CuV2O6 in P-1, no. 2
functional: r2SCAN meta-GGA
remark: the magnetic order is undecided
largest local moment: 0.65 μB
saturation magnetic polarisation J_s: 0.11 T
energy gain of the FM state over the most stable alternative spin configuration: 0.0 meV per magnetic atom
expt.: ordered moment = 0.7 μB (triclinic, for Cu, 0 K, powder neutron diffraction with NMR extrapolation)

Ti2SF in P63/mmc, no. 194
functional: GGA-PBE
mean atomic volume: 13.8 A^3/atom

MnVO4 in I41md
functional: HSE06 hybrid DFT
calculated band-gap energy: 1.63 eV

NaGe2N3 in Cmc21, no. 36
functional: GGA-PBE
calculated direct gap E_g^dir: 2.45 eV

Ta3Nb2VSi2 in C2, no. 5
functional: GGA-PBE
theoretical density: 10.47 g cm⁻³
cohesive energy (E_coh): 6.99 eV/atom
electronic density of states at the Fermi level N(E_F): 0.82 per eV per atom

NaMg4BN4 in R-3m, no. 166
functional: r2SCAN meta-GGA
mean atomic volume: 12.8 A^3/atom

Ba3TaTe5 in P-62m, no. 189
functional: r²SCAN+rVV10
enthalpy of formation: -1.45 eV/atom

FeB in I41/amd, no. 141
functional: GGA-PBE
largest local moment: 1.38 μB
saturation magnetic polarisation J_s: 0.99 T
abs(P(E_F)): 72 %
energy gain of the FM state over the most stable alternative spin configuration: 7 meV per magnetic atom
expt.: FeB (Pnma): ordered moment = 1.1 μB (for Fe, 4 K, magnetisation), net moment = 0.55 μB/atom (from magnetic isotherms, on a polycrystal)